{"formula": "In2 N5 Sc3 (110) surface", "sg": "#12", "case": "9.1 Å thick layer", "xc": "GGA-PBE", "electron affinity χ [eV]": 3.23}
{"formula": "In1 Te1", "sg": "#160", "case": "2D sheet, 1L", "xc": "r2SCAN+rVV10", "electron affinity χ [eV]": 3.75}
{"formula": "L12 TiCo3 (111) surface", "sg": "#221", "case": "10.2 Å thick layer", "xc": "r²SCAN", "remark": "doubtful", "net magnetic moment μ [Bohr magnetons per atom]": 0.75}
{"formula": "C2 Ge4 Si3 Sn3", "sg": "#25", "case": "As substituting for Ge (As_Ge) (site 4 of 4), x_As = 12.5%", "xc": "r²SCAN", "a-axis length [Å]": 3.848, "b lattice parameter [Å]": 3.868, "c-axis length [Å]": 16.23, "average nearest-neighbor distance at the 4-coordinate dopant site [Å]": 2.521, "relative variation of the volume per atom [%]": 0.444}
{"formula": "B1 P1", "case": "(110)-cut slab, slab thickness of about 8 Å", "xc": "HSE06@PBE", "calculated E_g [eV]": 1.29}
{"formula": "H4SnN2F2", "sg": "C2/m", "xc": "LDA", "remark": "doubtful: it includes the strain energy of another functional's geometry", "E_form [eV per atom]": -1.22}
{"formula": "LiAg2Cd", "sg": "Fm-3m", "case": "(110) surface, 9.1 Å film", "xc": "GGA-PBEsol", "remark": "doubtful", "average DOS within approximately ±0.2 eV of the Fermi level [states/eV per atom]": 0.418}
{"formula": "Al1 Cd1 Ga1 Te4", "sg": "#82", "xc": "LDA", "atomic volume [Å^3/atom]": 30.9}
{"formula": "rutile GeO2", "sg": "P42/mnm", "case": "(110) surface, 12.5 Å film", "xc": "r2SCAN+D3(BJ)-ATM", "ionization potential [eV]": 8.27}
{"formula": "Al1 Mo6 Pt1", "sg": "#200", "case": "Cu substituting for Pt (Cu_Pt), 1-in-4 replacement", "xc": "r²SCAN", "average DOS within approximately ±0.4 eV of the Fermi level [states/eV per atom]": 0.636}
{"formula": "InS", "sg": "P63/mmc", "xc": "r2SCAN+D3(BJ)", "hole conductivity effective mass (directional harmonic mean) [m₀]": 0.352}
{"formula": "Ir1 Pd1 Si2 (100) surface", "sg": "#31", "case": "5.2 Å thick layer", "xc": "r²SCAN", "work function Φ [eV]": 4.86}
{"formula": "Ge1 N4 O2 Si2 Ti1", "sg": "#1", "xc": "PBEsol+U", "remark": "doubtful: it includes the strain energy of another functional's geometry", "formation energy referenced to the Cc phases of GeSiN2O and TiSiN2O [meV per atom]": 9.070}
{"formula": "Ca3 O4 Sr1 (010) surface", "sg": "#12", "case": "8.6 Å thick layer", "xc": "GGA-PBEsol", "nearest-neighbor distance averaged over all atoms [Å]": 2.296, "film thickness (nucleus to nucleus) [Å]": 6.984, "shortest interatomic contact [Å]": 2.237}
{"formula": "Si8GeC5Sn2", "sg": "P3m1", "xc": "r²SCAN", "average DOS within approximately ±0.4 eV of the Fermi level [states/eV per atom]": 0.205}
{"formula": "Ca1 Se1 Te3 Y2", "sg": "#6", "xc": "revPBE", "remark": "doubtful: it includes the strain energy of another functional's geometry", "formation energy referenced to the P2/m phases of CaY2Te4 and CaY2Se4 [meV per atom]": 9.843}
{"formula": "Mo1 S8 Ta2 W1", "sg": "#25", "case": "neutral Mo-on-Ta antisite defect (Mo_Ta) (site 1 of 2), 24-atom simulation cell", "xc": "GGA-PBE", "average DOS within approximately ±0.4 eV of the Fermi level [states/eV per atom]": 0.277}
{"formula": "GeSi2C2Sn", "sg": "Cm", "case": "Sb substituting for Si, 1 in 10", "xc": "MACE-MPA-0 (machine-learned potential)", "ΔE_sub [eV]": 2.19}
{"formula": "Ag1 Li1 O6 Ta2", "sg": "#146", "case": "neutral missing Ag atom (V_Ag), 40-atom simulation cell, with respect to the elemental phases", "xc": "GGA-PBE", "ΔE_f [eV]": 0.34}
{"formula": "Al3 As2 In2 P3", "sg": "#8", "xc": "MACE-MPA-0 (machine-learned potential)", "longitudinal sound speed in the polycrystalline material [km s⁻¹]": 5.656, "shear sound speed (polycrystalline) [km s⁻¹]": 2.985, "Debye temperature (elastic) [K]": 345.2}
{"formula": "In1 K1 Te2", "sg": "#140", "xc": "AM05", "calculated lowest direct bandgap [eV]": 1.141}
{"formula": "CrBr3", "sg": "R-3", "case": "sheet, 2 layers", "xc": "LDA", "ionization potential [eV]": 6.26}
{"formula": "InAlAsSb", "sg": "R3m", "case": "Se substituting for As, 1 in 7", "xc": "GGA-PBEsol", "a-axis length [Å]": 4.328, "c-axis length [Å]": 21.32, "average nearest-neighbor distance at the 4-coordinate dopant site [Å]": 2.703, "relative variation of the volume per atom [%]": 0.962}
{"formula": "Al3 Ga1 N4", "sg": "#8", "xc": "HSE06@PBE", "calculated E_g [eV]": 4.85, "observed": "Al3 Ga1 N4 (alloy, P63mc): band gap 5.2 eV (film, doped, 295 K, photoluminescence)"}